Simulation summary

Calculations on CuAu-ordered GaAlN<sub>2</sub> (at p = 16 GPa) with LDA yield a volume of 10.0 Å³/atom.

Calculations on Li<sub>2</sub>PbGeSe<sub>2</sub>S<sub>2</sub> (Fmm2, orthorhombic) with HSE06 yield a calculated band gap of 2.69 eV.

Calculations on Rh<sub>5</sub>Ag (P4/mmm, tetragonal) (at p = 4 GPa) with HSE06 yield a calculated band gap of 0.00 eV.

With LDA, we obtain for CaCdO2 (R-3m) an electron effective mass of 0.30 m_e.

Calculations on alpha-FeSi<sub>2</sub> (under biaxial strain of -1.6% in the (001) plane) with HSE06 yield a density of states within about 0.2 eV of the Fermi level of 0.287 states/eV per atom, a mean Fermi velocity of 3.184 10⁵ m/s, an energy relative to the unstrained cell of 9.213 meV/atom and a mean in-plane stress, positive in tension of -8.037 GPa.

With vdW-DF-cx, we obtain for Cd<sub>2</sub>N<sub>2</sub>Se<sub>3</sub>S<sub>3</sub> (P1, triclinic) a density of states within about 0.4 eV of the Fermi level of 0.183 states/eV per atom.

Calculations on Li<sub>5</sub>AgCu<sub>4</sub> (Cmmm, orthorhombic) ([100] axis strained by -2.25%, remaining dimensions unchanged) with r2SCAN yield a lowest optical phonon at the zone centre (negative if imaginary) of 56.56 cm⁻¹.

Calculations on Sr<sub>9</sub>Te<sub>2</sub>Se (C2/m, monoclinic) with HSE06 yield a formation energy of -0.92 eV/atom.

Calculations on HgPd2Cu3 (P-3m1) with PBEsol yield a density of states within about 0.4 eV of the Fermi level of 0.354 states/eV per atom and a highest zone-centre vibration of the computed cell of 209.5 cm⁻¹.

Calculations on NbWSe<sub>2</sub>Te<sub>2</sub> (P3m1, trigonal) with PBEsol yield a density of states within about 0.2 eV of the Fermi level of 0.553 states/eV per atom.

Calculations on Ga2AlP2Sb (P3m1) (at 3 GPa) with HSEsol yield a calculated smallest direct gap of 0.593 eV.

With r2SCAN, we obtain for ZrGa (P4/mmm, tetragonal) a volume of 18.7 Å³/atom. As measured, ZrGa (I41/amd) has a volume of 19.20 Å³/atom (diffraction).

Calculations on Zr2Ni2Sn (Cmmm) (-0.75% biaxial strain in the (010) plane) with PBEsol yield a density of states within about 0.2 eV of the Fermi level of 0.614 states/eV per atom, an energy relative to the unstrained cell of 1.424 meV/atom and a mean in-plane stress, positive in tension of -1.835 GPa.

Calculations on TaNb<sub>2</sub>HfN<sub>4</sub> (Pmm2, orthorhombic) with WC yield a density of states within about 0.2 eV of the Fermi level of 0.393 states/eV per atom.

With PBEsol, we obtain for Na<sub>2</sub>TeBr<sub>3</sub>Cl<sub>3</sub> (Cm, monoclinic) a hole mass (harmonic mean over directions) of 2.524 m_e.

With G0W0+BSE, we obtain for SrAl<sub>2</sub>S<sub>4</sub> (I422, tetragonal) a refractive index at 589 nm with excitons of 2.182.